LuZnF5 (C2/c) was studied in HSE06, on the structure from PBE0, of the electrons alone, at long wavelengths, where its refractive index n (HSE06) equals 1.462 and its birefringence at the HSE06 level equals 0.013.
LiNdTe5Se (Pmmn) was studied in vdW-DF3-opt2, where its formation energy equals -0.73 eV/atom.
BeGa2GeN4 (Pc) was studied in r²SCAN+rVV10, where its theoretical density equals 5.65 g/cm^3, its decomposition energy (negative if stable) equals 10 meV/atom and its crystal binding energy relative to isolated atoms equals 4.91 eV/atom.
Ag2MgGeTe4 (I-42m) was studied in r²SCAN+rVV10, where its theoretical density equals 5.43 g/cm^3, its decomposition energy (negative if stable) equals 37 meV/atom and its crystal binding energy relative to isolated atoms equals 3.06 eV/atom.
Within DFT-PBEsol, Li2Si13C13 (R3m) is found to have a formation energy of -0.22 eV/atom.
SrNb2N4 (P2_1/c) was studied in DFT-HSE06, where its mean atomic volume equals 17.2 Å^3/atom.
Within DFT-r2SCAN, MoRe4B3 (Cmcm) is found to have a theoretical density of 16.07 g/cm^3, a decomposition energy (negative if stable) of 82 meV/atom, a crystal binding energy relative to isolated atoms of 7.05 eV/atom and an electronic DOS g(EF) of 0.48 per eV per atom.
NbIr2B2 (C2/m) was studied in Meep, on r²SCAN, where its dense L/S contrast of the mask equals 95.8 % and its mask-induced best-focus difference between two pitches equals 6.1 nm.
Within an optimally tuned hybrid (PBE-based, with a spin-orbit correction), LuCuO2 (P6_3/mmc) is found to have a theoretical difference between the minimum direct gap and the fundamental gap with the optimally tuned hybrid functional of 0.15 eV.
Hf4V2O13 (Ima2) was studied in r²SCAN+U, where its formation energy equals -3.18 eV/atom.
LiAu2Sn(110) (Fm-3m) was studied in DFT-r2SCAN, where its surface energy γ equals 0.56 J/m2.
Zn2Sb3As (P41) was studied in DFT-r2SCAN, where its shear modulus G equals 26 GPa and its E-modulus equals 66 GPa.
Within DFT-r2SCAN, tau-MnAl (P4/mmm) is found to have a max. atomic moment of 3.16 μ_B, a saturation magnetization of 0.00 T, an absolute spin polarisation at the Fermi level of 0.00 % and an energy of the lowest non-ferromagnetic order relative to the ferromagnetic state of -47 meV per magnetic atom. Measurements on MnAl (L1_0, P4/mmm) find a saturation magnetisation of 0.704 T (298 K). Measurements on MnAl (τ, P4/mmm) find an ordered moment of 1.94 μB (for Mn).
The (103) surface of BiSc4Si2O4 (I4/mmm) was studied in DFT-r2SCAN, where its surface energy γ equals 0.90 J/m2.
BaCeAs2 (R-3m) (temperature: 600, bands: hse06, carriers: holes, doping: 19) was studied in AMSET without the carriers' screening of phonons (r²SCAN's bands fitted to HSE06's, with spin-orbit coupling), where its AMSET hole drift mobility at T = 600 K equals 14 cm² V⁻¹ s⁻¹, its hole mobility μh at 600 K along the second-highest-mobility axis (AMSET) equals 16 cm² V⁻¹ s⁻¹, its ratio of POP to total scattering rate for holes in the pristine crystal at T = 600 K equals 97 %, its 1/τ_POP (holes, pure crystal, 600 K) equals 143.9 per ps, its μh (p = 10¹⁹ cm⁻³, 600 K, AMSET) equals 13 cm² V⁻¹ s⁻¹ and its AMSET electrical conductivity at 600 K for a hole concentration of 10¹⁹ cm⁻³ equals 20 S/cm.
Within vdW-DF3-opt2, m-tantalum trisulphide is found to have a mean atomic volume of 18.7 Å^3/atom. In experiments on TaS3 (P21/m), the volume is 18.55 Å³/atom (293 K, diffraction).